Computed values

GaAl₃O₆ (No. 146), +2.4% biaxial strain in the (0001) plane by HSE06@PBE → computed bandgap 5.68 eV; vs expt.: GaAl3O6 (alloy, R-3c): band gap = 7.88 eV (film, XPS energy-loss onset)
SrAgOF (No. 129), at 2 GPa by DFT-PBE → computed bandgap 0.42 eV
TaNbC₂ (No. 166), +3.6% biaxial strain in the (0001) plane, other dimensions held by PBEsol+SOC → computed bandgap 0.00 eV
Heusler TmAu₂In by PW91 → computed bandgap 0.00 eV
8H-ZnS (No. 186), +1.5% uniaxial strain along [0001] by PBE+U → computed bandgap 2.27 eV; vs expt.: unstrained ZnS (8H, P63mc): band gap = 3.83 eV
Ba₂SrWO₆ (No. 148), +1% uniaxial strain along [0001], other dimensions held by DFT-PBEsol → computed bandgap 3.00 eV
cubic SrF2 (Fm-3m) by HSE06@PBE → computed bandgap 9.13 eV
matlockite-type SrFCl (P4/nmm), +1.2% biaxial strain in the (001) plane by HSE06@PBE → computed bandgap 7.38 eV